How well do first-principles methods describe K3Fe5(PO4)6 (C2/c)?

### Volume
| source | value | notes |
|---|---|---|
| r2SCAN+U | 14.25 Å³/atom | calculated |
| expt. | 14.05 Å³/atom | 293 K, diffraction |